Within r2SCAN meta-GGA, orthorhombic ordered Sn₀.₇₅Si₀.₂₅O₂ (Cmmm) (remark: without LO-TO splitting) is found to have a highest zone-center phonon of 812 cm-1.
Within r2SCAN meta-GGA, Ba2ScZrO6 (Fm-3m) is found to have a formation energy of -3.32 eV/atom.
Within r2SCAN meta-GGA, monoclinic MgV₂O₆ (C2/m) is found to have a lattice constant a of 9.755 Å, a lattice constant b of 3.445 Å, a lattice constant c of 7.016 Å, a density of 3.161 g/cm³, a mean distance to the nearest neighbour of 1.732 Å and a β of the conventional cell of 98.07 °. In experiments on MgV2O6 (C2/m), a = 9.28, b = 3.501, c = 6.731 Å (powder, X-ray diffraction, on the paper's own axes).
orthorhombic Cu₂SiS₃ (Imm2) ((010) plane strained biaxially by -1.5%) was studied in DFT-LDA, where its volume equals 16.4 Å³/atom.